First-principles data

Compound	Space group	Theory	Atomic volume [Å³ per atom]	lab value
chalcopyrite AgAlSe2	No. 122	MACE-MPA-0 (machine-learned potential)	25.4	volume 23.83 Å³/atom (diffraction)